According to r2SCAN, a Ta atom occupying a Co lattice site (TaCo) in B2 GaCo (Pm3̄m, no. 221) (1 in 16) (remark: doubtful) has a spin polarization ratio near the Fermi energy of 15.92 %, a cell spin magnetic moment of 7.696 Bohr magnetons and a highest spin moment of any atom of 1.249 Bohr magnetons.
According to HSE06, Pt5GaBi (P4/mmm) has an average DOS within approximately ±0.4 eV of the Fermi level of 0.221 states/eV per atom.
According to MN12-SX, AuAgBaF₁₂ (Pmm2, no. 25) has a calculated electronic band gap of 3.4 eV.
According to HSE06, the (101̄1) InAu₂Mg₄ surface (R3̄m, no. 166) (11.9 Å film) has a calculated electronic band gap of 0.0 eV.
At the MACE-MPA-0 (machine-learned potential) level, Al₂Ga₄AsSb₅ (C2, no. 5) shows an atomic volume of 29 Å³ per atom.
At the PBEsol level, Sc6IrSe2 (P-62m) shows a calculated electronic band gap of 0.0 eV.
At the r2SCAN+rVV10 level, Ag substituting for Pd (6-fold site) in LuPdAl (P31m) (1 in 9) shows an average DOS within approximately ±0.4 eV of the Fermi level of 0.554 states/eV per atom.
At the HSE06 level, a Cd atom occupying a Nb lattice site (CdNb) in monoclinic indium niobate (1 in 4) (remark: doubtful: it includes the strain energy of another functional's geometry) shows a ΔE_sub of 12.7 eV.
At the HSE06 level, Al₃As₂Sb (P6₃mc, no. 186) shows a calculated electronic band gap of 1.4 eV.
According to EV93, an I atom occupying a Te lattice site (ITe) (6-fold site) in Te₄O₉ (R3̄, no. 148) (1 in 8) has a cell spin magnetic moment of 0.994 Bohr magnetons and a highest spin moment of any atom of 0.146 Bohr magnetons.
At the PET-OMat-S (machine-learned potential) level, the neutral Sr vacancy (VSr) in Ga₄IrRu₂Sr (R3̄m, no. 166) (32-atom cell, from the pure elements) shows a ΔEf of 2.8 eV.
According to SOGGA, the (110) AlNiRuMn surface (F4̄3m, no. 216) (6.2 Å film) (remark: doubtful: it includes the strain energy of another functional's geometry) has a surface energy σ of 2.5 J m-2.
At the GAM level, a Cd atom occupying a Mn lattice site (CdMn) in SnRhMnTi (F4̄3m, no. 216) (1 in 8) (remark: doubtful: the moment doesn't fit the electron count, so bands are partly filled on this k-mesh) shows a cell spin magnetic moment of 24.86 Bohr magnetons and a highest spin moment of any atom of 3.547 Bohr magnetons.
According to r2SCAN+rVV10, HfCo2P2 (P-3m1) has a calculated electronic band gap of 0.0 eV.
At the SCAN0 level, a Si atom occupying an As lattice site (SiAs) in Ca₂K₂PAs (P4mm, no. 99) (1 in 4) (remark: doubtful) shows a calculated width of the largest electronic gap close to EF of 1.302 eV and a calculated occupied-unoccupied gap of 0.000 eV.
According to PET-OMAD-S (machine-learned potential), Y₄CTe₂ (C2/m, no. 12) (remark: without LO-TO splitting) has a highest-frequency Γ mode without LO–TO splitting of 436 cm^-1.
According to PBEsol, Al₅As₃Sb₂ (Imm2, no. 44) (remark: doubtful) has a direction-averaged optical dielectric constant of 10.84 and a directionally averaged long-wavelength refractive index of 3.293.
At the MS-B86bl level, a Ru atom occupying a Ti lattice site (RuTi) (7-fold site) in Ti₅Se₄ (I4/m, no. 87) (1 in 15) (remark: doubtful: it includes the strain energy of another functional's geometry) shows a ΔE_sub of 1.5 eV.
At the PBEsol+DMFT level, Ni₃Pt₃Fe₂ (Pmmm, no. 47) shows a largest long-lived d-shell local moment in the paramagnetic state of 2.749 Bohr magnetons and a largest instantaneous d-shell magnetic moment of 2.922 Bohr magnetons.
At the r2SCAN+SOC level, Sn₂BaTe₃ (Pmc2₁, no. 26) (remark: doubtful: it includes the strain energy of another functional's geometry) shows a ΔHf of -0.8 eV per atom.
At the r2SCAN level, the (110) surface of SrCuGe (I41md) (12.1 Å film) shows a WF of 3.4 eV.
At the r2SCAN level, NiVBaAsP (C222₁, no. 20) shows a ΔHf of -1.0 eV per atom.
At the vdW-DF-cx level, Zn substituting for Mg (4-fold site) in Mg2ScCu (P4mm) (12.5% Zn) shows an average DOS within approximately ±0.4 eV of the Fermi level of 0.641 states/eV per atom.
At the HSE06 level, the (100) surface of NbRh2Zn (I4/mmm) (4.0 Å film) shows an average DOS within approximately ±0.2 eV of the Fermi level of 0.703 states/eV per atom.
According to r2SCAN, Pd₃RuSi₂Ge₂ (Pm, no. 6) has a ΔHf of -0.5 eV per atom.
At the PBEsol level, the (010) GaIn₃PSb₃ surface (Cm, no. 8) (8.8 Å film) shows an ionization energy of 4.7 eV.
According to r2SCAN+rVV10+SOC, a Zr atom occupying a Sc lattice site (ZrSc) (site 2 of 2) in AlSc₂N₃ (Pmmn, no. 59) (1 in 16) has a ΔE_sub of 0.4 eV.
At the HSE06 level, the (101̄0) In₅Sr surface (P6/mmm, no. 191) (4.5 Å film) (remark: doubtful) shows an average DOS within approximately ±0.2 eV of the Fermi level of 0.499 states/eV per atom.
According to MACE-MPA-0 (machine-learned potential), Co₂KSe₂ (I4/mmm, no. 139) has an atomic volume of 20 Å³ per atom.
Experimentally, SnMgSr (Pnma) has a = 8.18, b = 4.92, c = 8.75 Å (diffraction, on the paper's own axes). At the r2SCAN level, SnMgSr (Pnma, no. 62) shows a unit cell dimension a of 8.203 Å, a b-axis lattice constant of 4.898 Å, a c lattice constant of 8.823 Å, a mass per unit volume of 4.321 g/cc, an avg. NN distance rNN of 3.110 Å and a shortest interatomic distance of 2.954 Å.
At the r2SCAN level, the (10-10) surface of TaWN (P31m) (9.0 Å film) shows an average DOS within approximately ±0.2 eV of the Fermi level of 0.543 states/eV per atom.
According to vdW-DF-C09, Ga₂Rh₃V (P4/mmm, no. 123) has an average DOS within approximately ±0.2 eV of the Fermi level of 0.505 states/eV per atom.